DFT results

Si4 Ta3 Zr2 (P2₁/c)
functional: MACE-MPA-0 (machine-learned potential)
formation energy: -0.81 eV per atom

In5NAs3Sb (R3m)
functional: r2SCAN meta-GGA
formation energy: -0.12 eV per atom

Au4 La1 Y1 (P4/mmm)
functional: MACE-MPA-0 (machine-learned potential)
formation energy: -0.81 eV per atom

O6 Ta2 V1 (C2/m)
functional: r2SCAN meta-GGA
formation energy: -2.89 eV per atom

O7 P1 V3 (R3m)
functional: r2SCAN meta-GGA
formation energy: -2.58 eV per atom

Fe1 Ga1 Sn1 Zr6 (P6̄)
functional: DFT (PBEsol)
formation energy: -0.44 eV per atom

F1 In1 O3 Se1 (P2₁/m)
functional: TM
remark: doubtful: it includes the strain energy of another functional's geometry
formation energy: -1.49 eV per atom

Al3 Pt2 (P3̄m1)
functional: r2SCAN+rVV10
remark: doubtful: it includes the strain energy of another functional's geometry
formation energy: -1.08 eV per atom
measured: formation enthalpy -0.9846 eV/atom (quoted from the de Boer and Pretorius compilations)

N1 O2 Zr5 (C2/c)
functional: r2SCAN meta-GGA
formation energy: -1.95 eV per atom

Mn1 Pd6 V2 (C2/m)
functional: r2SCAN meta-GGA
formation energy: -0.26 eV per atom

Ag2 Pt1 (P2/m)
functional: PET-OMat-S (machine-learned potential)
formation energy: -0.02 eV per atom

O2 S3 Sb2 Sr2 (C2/m)
functional: DFT (PBEsol)
formation energy: -1.59 eV per atom